Calculated properties

With EAM (force field), we obtain for TaMo2 in Cmcm a minimum optical phonon frequency ω_min at the Γ point (imaginary modes negative) of 94.96 1/cm.

Calculations on CsRbSe in P4/nmm (with the lattice vectors of CsKSe) with HSE06 yield a calculated minimum vertical band gap of 2.885 eV.

In experiments on AlN (P63mc), the volume is 10.43 Å³/atom (diffraction). With LDA, we obtain for AlN in P42/mnm a V/N of 10.6 A^3/atom.

Calculations on RbNaAuBi in Ama2 with r2SCAN+D3(BJ)-ATM yield a V/N of 33.0 A^3/atom.

Experimentally, Cu3AsS4 (Pmn21) has a volume of 18.27 Å³/atom (diffraction). With HSE03, we obtain for Cu3AsS4 in I-42m a V/N of 18.5 A^3/atom.

With PBEsol, we obtain for InGa4N2As3 in R3m (at 3 GPa) a minimum optical phonon frequency ω_min at the Γ point (imaginary modes negative) of 27.18 1/cm.

With PBEsol, we obtain for KTl2InF4 in Pm a direction-averaged optical dielectric constant of 4.362 and an isotropically averaged refractive index n(λ → ∞) of 2.089.

Calculations on BaAl2Te4 in P4/nbm with HISS yield a calculated band gap of 2.65 eV.

With HSE06+D3(BJ), we obtain for HfPtSSe3 in Pm a V/N of 21.0 A^3/atom.

Calculations on RbCaCO3F in P-6m2 (with the lattice vectors of RbSrCO3F) with r2SCAN+D3(BJ) yield a minimum optical phonon frequency ω_min at the Γ point (imaginary modes negative) of -87.69 1/cm, a direction-averaged optical dielectric constant of 2.305, an isotropically averaged refractive index n(λ → ∞) of 1.518 and an optical anisotropy Δn (n_e − n_o) of -0.111.

Calculations on MgLa2Zn in Fm-3m with HSE06 yield a DOS within ~0.2 eV of E_F of 0.811 states/eV per atom, a Fermi-surface average of v_F of 3.919 10⁵ m/s, an isotropic shear modulus μ (Hill approximation) of 22.44 GPa, a Young's modulus E in the Hill approximation of 56.59 GPa, a C11 of 54.77 GPa and a C12 of 31.78 GPa.

With MS-PBEl, we obtain for MoSi2C3 in P6_3mc a DOS within ~0.4 eV of E_F of 0.297 states/eV per atom.

With PET-OMAD-S (machine-learned potential), we obtain for NaBaHgAs in F-43m a V/N of 28.1 A^3/atom.

With HSE06+D3(BJ), we obtain for HfZr2Se3Te3 in P3m1 (at 4.5 GPa) a V/N of 23.6 A^3/atom.

Calculations on SrLiBi in P-6m2 with optB88-vdW yield a calculated minimum vertical band gap of 0.500 eV.

Calculations on scandium aluminate in Pmc2_1 (with the lattice vectors of YAlO3) with HISS+SOC yield a calculated band gap of 6.10 eV.

With N12, we obtain for Sc2AlN in P6_3/mmc a V/N of 15.6 A^3/atom.

With r2SCAN+SOC, we obtain for LaRh2ZnIn2 in Cccm a formation energy per atom of -0.56 eV/atom.

With HSE06, we obtain for SnPtGe in F-43m (with the lattice vectors of SnCoGe) a calculated band gap of 0.00 eV.

With r2SCAN+rVV10, we obtain for La2GaFeO6 in R-3 (remark: not the ground state) a V/N of 11.9 A^3/atom.

Calculations on BaPt2Zn2 in I4/mmm with r2SCAN yield a ρλ along the c-axis of 21.19 10⁻¹⁶ Ω m².

With HSE06, we obtain for Y6InBiO2 in Fm-3m a DOS within ~0.4 eV of E_F of 0.735 states/eV per atom, a maximum zone-centre vibrational frequency of the computational cell of 359.0 1/cm and a mixing enthalpy with respect to Pm-3m Y3InO and Pm-3m Y3BiO of 5.094 meV per atom.

Calculations on Zn5S4Te in P3m1 with HSE06 yield a V/N of 21.7 A^3/atom.

Calculations on NaSrZnAs in Imm2 with PET-OMat-S (machine-learned potential) yield a maximum zone-centre vibrational frequency of the computational cell of 160.4 1/cm.

With WC, we obtain for HfTi3P2 in I4mm (remark: doubtful: it includes the strain energy of another functional's geometry) a formation energy per atom of -1.16 eV/atom.

With HSE06, we obtain for PbGe in P6_3mc (with the lattice vectors of SnGe) a DOS within ~0.2 eV of E_F of 0.039 states/eV per atom.

With HSE06, we obtain for orthorhombic VIr a DOS within ~0.2 eV of E_F of 0.163 states/eV per atom and a Fermi-surface average of v_F of 5.064 10⁵ m/s.

Calculations on magnesium selenide in P4_2/mnm (biaxially strained by +1.6% in the (100) plane) with r2SCAN+D3(BJ) yield a static dielectric constant ε_0 of 6.7.

With r2SCAN, we obtain for SrCaHg2Sn2 in P3m1 a bulk modulus B of 45 GPa.

Calculations on Mg2Zn5STe6 in R3m with LC-ωPBE+SOC yield a calculated minimum vertical band gap of 5.746 eV.

With LDA, we obtain for Ga2Se5 in I4/m a V/N of 23.3 A^3/atom.

Calculations on Y4SbS3 in I4/mmm with HSE06 (remark: doubtful: the average over energy may be far from the value at the Fermi level itself, and can even change the other way) yield a DOS within ~0.2 eV of E_F of 0.364 states/eV per atom.